Calculated properties

V2Ti2Si2C (space group Cm) (at 6 GPa) was studied in r²SCAN, where its density of states within about 0.2 eV of the Fermi level equals 0.599 states/eV per atom.

Pb2HgZn2Te5 (space group R3m) was studied in PBEsol (remark: doubtful: the gap is so narrow that the bands may be inverted), where its hole mass (harmonic mean over directions) equals 0.446 m_e.

Within r²SCAN, VWCN (space group P3m1) (on the lattice of NbWCN) is found to have a density of states within about 0.2 eV of the Fermi level of 0.639 states/eV per atom.

Within HSE06, Sn2CaPbO6 (space group P4/mmm) is found to have a calculated smallest direct gap of 3.451 eV.

Ga4Cu3PdY2 (space group P-4m2) was studied in PET-OMat-S (machine-learned potential), where its volume equals 17.5 Å³ per atom.

Within r²SCAN, PdTe (space group Fm-3m) (+1% biaxial strain in the (001) plane) is found to have a volume of 21.9 Å³ per atom. In the lab, unstrained PdTe (P63/mmc) shows a volume of 21.17 Å³/atom (diffraction).

BN (space group P-6m2) was studied in r²SCAN+rVV10, where its volume equals 8.7 Å³ per atom. Experimentally, BN (F-43m) has a volume of 5.91 Å³/atom (diffraction).

Within SevenNet-l3i5 (machine-learned potential), Mo5Ni (space group Cmmm) is found to have a formation energy of 0.04 eV per atom.

Within MACE-MPA-0 (machine-learned potential), ordered Sc2Ni3Si0.5Ge0.5 (space group P-3m1) (+1.6% uniaxial strain along [11-20]) is found to have an energy relative to the unstrained cell of 1.967 meV/atom and a uniaxial stress, positive in tension of 2.755 GPa.

Within PBEsol, Ni7Co (space group Fm-3m) (-1% biaxial strain in the (001) plane) is found to have a reflectance at 589 nm of 68.92 %, a refractive index at 589 nm of 2.431, an extinction coefficient at 589 nm of 4.417, a refractive index at 193 nm of 1.056 and an extinction coefficient at 193 nm of 2.183.

AlGaSc3Sb5 (space group Imm2) was studied in r²SCAN, where its formation energy equals -0.42 eV per atom.

Within r²SCAN+rVV10, Sn2As2Te5 (space group P3m1) (P3m1 order with 21% unlike pairs) is found to have a density of states within about 0.4 eV of the Fermi level of 0.175 states/eV per atom and an energy relative to the P-3m1 order with 29% unlike pairs of 0.280 meV/atom.

Zn2TlKP2 (space group P-3m1) was studied in r²SCAN, where its hole mass (harmonic mean over directions) equals 0.225 m_e, its shear modulus (Hill average) equals 29.39 GPa, its Young's modulus (Hill average) equals 72.42 GPa, its elastic constant C11 equals 125.2 GPa and its elastic constant C12 equals 39.77 GPa.

ordered Zr0.5Ti0.5S2 (space group P2/m) (-3% biaxial strain in the (100) plane) was studied in r²SCAN+D3(BJ), where its calculated smallest direct gap equals 0.433 eV.

Within r²SCAN, AlPd3CoNi (space group P-6m2) (on the lattice of NiAuPd3Al) is found to have a net magnetic moment of 0.47 μB per atom.

Within HSE06, Zn3Mg3S4Se2 (space group P3m1) is found to have a volume of 22.4 Å³ per atom.